Computed values

Rh3CuTi4 (P4/mmm); r2SCAN; volumetric mass density: 8.009 g/cc; mean nearest-neighbor separation: 2.657 angstrom; lattice constant a: 3.080 angstrom; unit cell dimension c: 12.32 angstrom; average distance from the Ti site to its 8 nearest neighbors: 2.667 angstrom
tetragonal CrIrAu₂ (P4/mmm, No. 123); r2SCAN; volumetric mass density: 16.86 g/cc; mean nearest-neighbor separation: 2.802 angstrom; average distance from Ir to its 12 nearest neighbors: 2.811 angstrom; average distance from Au to its 12 nearest neighbors: 2.811 angstrom
cubic HfAuCu₄ (F4̄3m, No. 216), under biaxial strain of -1% in the (001) plane; r2SCAN; volumetric mass density: 12.93 g/cc; mean nearest-neighbor separation: 2.547 angstrom; shortest Au–neighbor distance in the first coordination shell: 2.831 angstrom; distance from gold to the furthest atom in its first coordination sphere: 2.972 angstrom; (001) out-of-plane strain: 0.935 %
tetragonal FeAgNi (I4mm, No. 107); PBEsol; volumetric mass density: 9.577 g/cc; mean nearest-neighbor separation: 2.497 angstrom; lattice constant a: 2.654 angstrom; unit cell dimension c: 10.95 angstrom; average distance from the Ag site to its 12 nearest neighbors: 2.701 angstrom
orthorhombic Zr₂Fe₂Sn (Cmmm, No. 65); PBEsol; volumetric mass density: 7.927 g/cc; mean nearest-neighbor separation: 2.484 angstrom; lattice constant a: 3.568 angstrom; lattice constant b: 13.14 angstrom; unit cell dimension c: 3.688 angstrom; average distance from the Fe site to its 9 nearest neighbors: 2.600 angstrom
tetragonal PdNiAgSn (I4̄m2, No. 119); PBEsol; volumetric mass density: 10.61 g/cc; mean nearest-neighbor separation: 2.711 angstrom; lattice constant a: 4.365 angstrom; unit cell dimension c: 6.434 angstrom; average distance from the Ag site to its 12 nearest neighbors: 2.836 angstrom
orthorhombic BaY₂S₂Se₂ (Cccm, No. 66); r2SCAN; volumetric mass density: 3.965 g/cc; mean nearest-neighbor separation: 2.741 angstrom; lattice constant a: 7.310 angstrom; lattice constant b: 11.45 angstrom; unit cell dimension c: 10.75 angstrom; average distance from the Y site to its 4 nearest neighbors: 2.693 angstrom
trigonal ScLiSe₂ (P3̄m1, No. 164); HSE06; volumetric mass density: 4.241 g/cc; mean nearest-neighbor separation: 2.724 angstrom; lattice constant a: 3.818 angstrom; unit cell dimension c: 6.507 angstrom; average distance from the Li site to its 6 nearest neighbors: 2.773 angstrom
tetragonal RbCsMgBr₂Cl₂ (I4mm, No. 107); r2SCAN; volumetric mass density: 3.470 g/cc; mean nearest-neighbor separation: 2.862 angstrom; lattice constant a: 5.105 angstrom; unit cell dimension c: 17.39 angstrom; average nearest-neighbor distance for chlorine atoms: 2.553 angstrom; average nearest-neighbor distance for bromine atoms: 2.679 angstrom
Sn3SbO4F3 (R3); r2SCAN; volumetric mass density: 5.049 g/cc; mean nearest-neighbor separation: 2.009 angstrom; lattice constant a: 13.18 angstrom; unit cell dimension c: 3.928 angstrom; average distance from the Sb site to its 4 nearest neighbors: 1.923 angstrom
CuPN2 (I-42d); PBEsol; volumetric mass density: 5.370 g/cc; mean nearest-neighbor separation: 1.758 angstrom; lattice constant a: 4.417 angstrom; unit cell dimension c: 7.769 angstrom; average distance from the Cu site to its 4 nearest neighbors: 2.063 angstrom; vs observed: a = 4.503, c = 7.616 Å (powder X-ray diffraction)
orthorhombic Ta₂VSi₂Ge (Cmmm, No. 65); r2SCAN; volumetric mass density: 9.944 g/cc; mean nearest-neighbor separation: 2.524 angstrom; lattice constant a: 3.503 angstrom; lattice constant b: 4.606 angstrom; unit cell dimension c: 11.21 angstrom; average distance from the Ta site to its 12 nearest neighbors: 2.847 angstrom
BaTl2As2 (R-3m); r2SCAN; volumetric mass density: 7.197 g/cc; mean nearest-neighbor separation: 2.918 angstrom; lattice constant a: 4.466 angstrom; unit cell dimension c: 27.89 angstrom; average distance from the Tl site to its 4 nearest neighbors: 2.831 angstrom
tetragonal Ti₄AuZn (P4/mmm, No. 123); r2SCAN; volumetric mass density: 7.611 g/cc; mean nearest-neighbor separation: 2.778 angstrom; lattice constant a: 3.035 angstrom; unit cell dimension c: 10.75 angstrom; average distance from the Au site to its 8 nearest neighbors: 2.843 angstrom
tetragonal HfTi₃Pd₂ (P4mm, No. 99); r2SCAN; volumetric mass density: 8.820 g/cc; mean nearest-neighbor separation: 2.757 angstrom; lattice constant a: 3.138 angstrom; unit cell dimension c: 10.23 angstrom; mean first-shell distance ⟨R⟩ for the Pd site: 2.909 angstrom
tetragonal VMoTaO₆ (P4₂nm, No. 102); r2SCAN (remark: not the ground state); volumetric mass density: 7.033 g/cc; mean nearest-neighbor separation: 1.984 angstrom; lattice constant a: 4.666 angstrom; unit cell dimension c: 9.194 angstrom; average distance from the Mo site to its 6 nearest neighbors: 2.029 angstrom
orthorhombic VRh₂Ir (Ama2, No. 40); r2SCAN; volumetric mass density: 13.77 g/cc; mean nearest-neighbor separation: 2.650 angstrom; lattice constant a: 4.298 angstrom; lattice constant b: 9.326 angstrom; unit cell dimension c: 5.402 angstrom; average distance from the Ir site to its 12 nearest neighbors: 2.676 angstrom
hexagonal WSe₂ (P6₃mc, No. 186); r2SCAN+D3(BJ); volumetric mass density: 9.138 g/cc; mean nearest-neighbor separation: 2.529 angstrom; lattice constant a: 3.300 angstrom; unit cell dimension c: 26.34 angstrom; shortest W–X distance (X any atom): 2.528 angstrom; vs observed: WSe2 (hexagonal, P63/mmc): density = 9.2 g/cm³ (298 K)
cubic MgTiRhTl (F4̄3m, No. 216); r2SCAN; volumetric mass density: 9.274 g/cc; mean nearest-neighbor separation: 2.805 angstrom; lattice constant a: 6.477 angstrom; average distance from the Tl site to its 8 nearest neighbors: 2.805 angstrom
BaCaCdTe3 (Cmcm); r2SCAN; volumetric mass density: 5.298 g/cc; mean nearest-neighbor separation: 3.009 angstrom; lattice constant a: 4.626 angstrom; lattice constant b: 15.34 angstrom; unit cell dimension c: 11.88 angstrom; mean first-shell distance ⟨R⟩ for the Te site: 3.111 angstrom
trigonal Ba₂CoZnO₂Se₂ (P3m1, No. 156); HSE06 (remark: not the ground state); volumetric mass density: 5.315 g/cc; mean nearest-neighbor separation: 2.212 angstrom; lattice constant a: 4.174 angstrom; unit cell dimension c: 12.20 angstrom; average distance from the Ba site to its 3 nearest neighbors: 2.544 angstrom
orthorhombic Zr₂Ta₂SiGe (Cmcm, No. 63); r2SCAN; volumetric mass density: 9.707 g/cc; mean nearest-neighbor separation: 2.762 angstrom; lattice constant a: 5.455 angstrom; lattice constant b: 14.83 angstrom; unit cell dimension c: 5.456 angstrom; average distance from Ge to its 9 nearest neighbors: 2.790 angstrom
vacancy-ordered double perovskite Rb2SnCl6 (Fm-3m), +2% uniaxial strain along [001]; r2SCAN; volumetric mass density: 3.139 g/cc; mean nearest-neighbor separation: 2.700 angstrom; shortest Sn–neighbor distance in the first coordination shell: 2.445 angstrom; distance from tin to the furthest atom in its first coordination sphere: 2.456 angstrom; mean transverse normal strain: -0.605 %
cubic CoAl₂ (Fm3̄m, No. 225); r2SCAN; volumetric mass density: 4.239 g/cc; mean nearest-neighbor separation: 2.431 angstrom; lattice constant a: 5.614 angstrom; average distance from the Al site to its 4 nearest neighbors: 2.431 angstrom